{"formula": "(10-17)-oriented rhombohedral YLi2KI6 surface", "sg": "R3", "xc": "r2SCAN+rVV10", "surface energy [J/m2]": 0.2}
{"formula": "tetragonal AlFe", "sg": "P4/mmm", "xc": "r²SCAN", "bulk modulus [GPa]": 110, "measured": "AlFe (Pm-3m): bulk modulus = 152 GPa"}
{"formula": "tetragonal TiCrSbO6", "sg": "P42nm", "xc": "PBEsol+DMFT at 600 K", "magnetic ions' share of the states at the poorer edge of the gap by DMFT, taken as 0 if there is no gap or a wide band sets it [%]": 9}
{"formula": "tetragonal BeCdO2", "sg": "I-42d", "xc": "AFQMC on the volume (with the RPA's size correction)", "bulk modulus by AFQMC [GPa]": 139.4, "volume by AFQMC [Å³ per atom]": 10.37, "correction by AFQMC to the volume [%]": 0.2}
{"formula": "orthorhombic CoMnP2", "sg": "Pmc21", "xc": "r²SCAN", "volume [Å³/atom]": 12}
{"formula": "monoclinic VNiO4", "sg": "C2/m", "xc": "r2SCAN+DMFT at 600 K, paramagnetic", "largest instantaneous local moment along one axis by DMFT [μB]": 1.44, "paramagnet's largest lasting local moment along one axis by DMFT [μB]": 0.90, "gap of the paramagnet by DMFT [eV]": 0.0}
{"formula": "tetragonal SrLi2Cl4", "sg": "I-42d", "xc": "diffusion Monte Carlo on cohesion (with LDA's fixed nodes)", "cohesive energy by diffusion Monte Carlo [eV per atom]": 3.861}
{"formula": "tetragonal Mg2GeSiN4", "sg": "I-42m", "xc": "HSE", "calculated band gap [eV]": 3.5}
{"formula": "monoclinic Li3P11", "sg": "Cm", "xc": "r2SCAN+rVV10", "bulk modulus [GPa]": 36}
{"formula": "orthorhombic Mn2ScBC", "sg": "Cmcm", "xc": "r²SCAN", "calculated band gap [eV]": 0.0}
{"formula": "Zr3Al3C5", "sg": "P63/mmc", "xc": "r²SCAN", "shear strain at the peak stress [%]": 18, "ideal shear strength of the (001) planes along a [GPa]": 24.6}
{"formula": "cubic CuLi2Sb", "sg": "F-43m", "xc": "AFQMC on cohesion (with the RPA's size correction)", "cohesive energy by AFQMC [eV per atom]": 2.966, "share of the cohesive energy that comes from correlation [%]": 54}